Calculated properties

Crystal, Space group, System, Functional, Remark, Result, measured
Fe6TlGe, P4/mmm, -, r²SCAN, -, calculated energy band gap 0.00 eV, -
SnPt2S3Se3, P3m1, (0001)-plane biaxial strain: -2.4%, r2SCAN+D3(BJ)-ATM, -, m_e* 0.50 mₑ, -
Hf3VCo4, P4/mmm, (001)-plane biaxial strain: +2%, r²SCAN, -, magnetic moment 0.64 μ_B/atom, -
YMn2Sn2, I4/mmm, -, r²SCAN, not the ground state; doubtful, mean atomic volume 22.5 Å³ per atom, -
Cu4ZnAl, P-1, -, GGA-PBEsol, doubtful: it relaxed to a cell whose proportions differ from the given one's by over 8%, heat of formation -0.14 eV/atom, -
TiIrNi2Ge2, P4mm, -, DFT-LDA, -, DOS within ~0.2 eV of E_F 1.062 states/eV per atom, -
Ta2Nb2SiC2, R3m, "R3m chemical order, 14% hetero-pairs", PET-MAD-S 1.6 (machine-learned potential), -, energy per atom referenced to the R3m-ordered phase with 43% unlike pairs -0.665 meV atom⁻¹, -
Sr2N2S, C2/c, -, r²SCAN, -, calculated energy band gap 0.00 eV, -
SrCu2O2, I41/amd, +2.25% uniaxial strain along [110], HSE, -, calculated E_g (direct) 3.168 eV; hole effective mass (harmonic mean over directions) 0.855 mₑ; elastic strain energy 1.193 meV atom⁻¹; tension-positive uniaxial stress 1.319 GPa, unstrained SrCu2O2 (I41/amd): band gap 3.3 eV
K6Fe2O5, Cm, +0.8% uniaxial strain parallel to [001], HSE, -, mean atomic volume 20.4 Å³ per atom, -
Cd2Zn3STe4, R3m, -, Stillinger-Weber (force field), -, mean atomic volume 28.4 Å³ per atom, -
InGa4AsPSb3, P1, -, HSE, doubtful: it includes the strain energy of another functional's geometry, heat of formation -0.27 eV/atom, -
AsOF, P21, -1% biaxial strain in the (010) plane, HSE06+D3(BJ), -, calculated energy band gap 4.97 eV, -
BaSrNH, Cm, (010)-plane biaxial strain: -1%, r²SCAN, -, calculated E_g (direct) 2.164 eV, -
HfMn2P2, I4/mmm, -, GGA-PBEsol, -, calculated energy band gap 0.00 eV, -
Fr4Mg2TeSe3, Cm, -, MS2, -, hole effective mass (harmonic mean over directions) 1.442 mₑ, -
TiGeO4, I-4, (001)-plane biaxial strain: +0.75%, rigid-ion Morse (force field), doubtful, mean atomic volume 22.1 Å³ per atom, -
CoCuAuNi2, P4mm, -1.6% biaxial strain in the (001) plane, GGA-PBEsol, -, DOS within ~0.2 eV of E_F 0.994 states/eV per atom; degree of spin polarisation around E_F -54.65 %; highest spin moment of any atom 1.779 Bohr magnetons; elastic strain energy 3.025 meV atom⁻¹; average in-plane stress (tensile positive) -2.539 GPa, -
lead zinc tungstate, Fm-3m, -, r²SCAN, -, mean atomic volume 12.8 Å³ per atom, -
Sr2CoPd3Zn4, P-4m2, -, MS-PBEl, -, calculated energy band gap 0.00 eV, -
ordered Ga0.4Al0.6N, Imm2, -, GGA-PBEsol, -, calculated energy band gap 3.01 eV, "Ga0.4Al0.6N (alloy, wurtzite, P63mc): band gap 4.72 eV (film, 295 K, optical transmission)"
SnSi7C2, Cm, -1.6% biaxial strain in the (001) plane, r²SCAN, -, longest Si bond length in the first coordination shell 2.533 angstrom; out-of-plane strain ε_⊥ for the (001) orientation 0.923 %, -
ordered Ta0.5Nb0.5Mo4, P4/m, (100)-plane biaxial strain: +1%, OFR2, -, DOS within ~0.2 eV of E_F 0.499 states/eV per atom, -
FeS6F2, P-1, (010)-layered antiferromagnetic order, r2SCAN0, -, highest spin moment of any atom 3.706 Bohr magnetons, -